Experiment gives NbN (Fm-3m) a volume of 10.47 Å³/atom (diffraction). At the DFT (PBEsol) level, zincblende niobium nitride shows a volume of 13.1 Å3/atom.

At the DFT (PBEsol) level, AuScSn$_2$O$_6$ [Pmm2] shows a volume of 13.5 Å3/atom.

At the GFN1-xTB (tight binding) level, Sn7Si [P3m1] shows a volume of 32.6 Å3/atom.

Experimentally, unstrained TaC (Fm-3m) has a volume of 11.04 Å³/atom (diffraction). At the PET-OMat-S (machine-learned potential) level, cubic tantalum carbide (under biaxial strain of +1.5% in the (110) plane) shows a volume of 11.4 Å3/atom.

Measurements on CsPbF3 (Pm-3m) find a volume of 21.77 Å³/atom (diffraction). At the r2SCAN meta-GGA level, cubic CsPbF3 [Pm-3m] shows a volume of 22.6 Å3/atom.

In the lab, unstrained TiN (Fm-3m) shows a volume of 9.51 Å³/atom (diffraction). At the MEAM (force field) level, rock-salt TiN [Fm-3m] (+3% uniaxial strain along [001]) shows a volume of 9.7 Å3/atom.

Experiment gives unstrained CuInO2 (R-3m) a volume of 13.60 Å³/atom (diffraction). At the r2SCAN meta-GGA level, delafossite copper indium oxide (-1% axial strain in the [0001] direction) shows a volume of 13.7 Å3/atom.

In the lab, WN (P-6m2) shows a volume of 10.23 Å³/atom (diffraction). According to PET-OMat-S (machine-learned potential), δ-WN [P-6m2] has a volume of 10.4 Å3/atom.

According to GFN1-xTB (tight binding), SnCSi$_6$ [P$\bar{4}$2m] has a volume of 19.7 Å3/atom.

In the lab, unstrained TiO2 (I41/amd) shows a volume of 11.17 Å³/atom (diffraction). At the Buckingham (force field) level, anatase TiO2 [I41/amd] (+1% uniaxial strain along [110]) shows a volume of 11.4 Å3/atom.

Experimentally, unstrained WO3 (P6/mmm) has a volume of 14.99 Å³/atom (diffraction). At the DFT (PBE) level, hexagonal tungsten trioxide [P6/mmm] (-1% axial strain in the [11$\bar{2}$0] direction) shows a volume of 15.3 Å3/atom.

According to PET-OMAD-S (machine-learned potential), Cs2LiBiCl6 [Fm-3m] (at 4 GPa) has a volume of 25.4 Å3/atom.

At the DFT (PBEsol) level, NbCrSi [P$\bar{6}$2m] (+1.6% axial strain in the [11$\bar{2}$0] direction) shows a volume of 13.8 Å3/atom.

In experiments on unstrained MgSiO3 (Pbca), the volume is 10.43 Å³/atom (diffraction). At the rigid-ion Morse (force field) level, high-temperature clinoenstatite (MgSiO3) [C2/c] (-2% uniaxial strain along [010]) shows a volume of 10.9 Å3/atom.

At the MACE-MPA-0+D3(BJ) (machine-learned potential) level, WMoSe2Te2 [P3m1] (at 1.5 GPa) shows a volume of 21.7 Å3/atom.

At the PET-OMat-S (machine-learned potential) level, LiCa4GaAs4 [Cm] (+1.6% uniaxial strain along [001]) shows a volume of 24.8 Å3/atom.

According to MACE-MPA-0 (machine-learned potential), MgPbGe$_2$N$_4$ [Cm] (external pressure of 5 GPa) has a volume of 13.5 Å3/atom.

According to DFT (PBE), ZrTi4V2N7 [R3m] has a volume of 9.7 Å3/atom.

According to PET-MAD-S 1.6 (machine-learned potential), chalcopyrite MgSiAs2 [I-42d] has a volume of 23.5 Å3/atom.

Experimentally, unstrained Fe (Im-3m) has a volume of 11.64 Å³/atom (10 K, diffraction). According to DFT (PBE), hcp Fe [P63/mmc] (+3% uniaxial strain along [11-20]) (remark: doubtful) has a volume of 10.3 Å3/atom.

According to r²SCAN+rVV10, In$_4$P$_3$As [Amm2] has a volume of 26.1 Å3/atom.

At the DFT (PBEsol) level, TaTiN$_2$ [P$\bar{6}$] (under biaxial strain of +1.5% in the (0001) plane) shows a volume of 11.0 Å3/atom.

At the DFT (PBEsol) level, Ga1 Na1 Te2 [I4/mcm, no. 140] (external pressure of 1 GPa) shows a volume of 26.7 Å3/atom.

At the SevenNet-0 (machine-learned potential) level, Co$_2$AgCu [R3m] shows a volume of 13.0 Å3/atom.